HfCuGe2 (P4/nmm): calculated and measured properties

Band gap. Experiment gives 0 eV (a metal, no gap). Calculations give 0.00 eV with DFT-PBEsol, 0.00 eV with GAM, 0.00 eV with vdW-DF3-opt1, 0.00 eV with rev-vdW-DF2, 0.00 eV with AM05, 0.00 eV with vdW-DF-cx, 0.00 eV with hybrid DFT (HSE06), 0.00 eV with MS-B86bl, 0.00 eV with HISS+SOC, 0.00 eV with r2SCAN+SOC, 0.00 eV with DFT (r2SCAN), 0.00 eV with DFT (LDA) and 0.00 eV with r2SCAN+rVV10.

Superconducting temperature. Measurements give 0.6 K. Calculations give 0.62 K with DFT (r2SCAN), 0.48 K with PBEsol + SOC, by Allen and Dynes formula, 0.42 K with PBEsol + SOC, 0.48 K with PBEsol + SOC, by McMillan's formula, 0.71 K with r2SCAN, by Allen and Dynes formula and 0.7 K with r2SCAN, by McMillan's formula.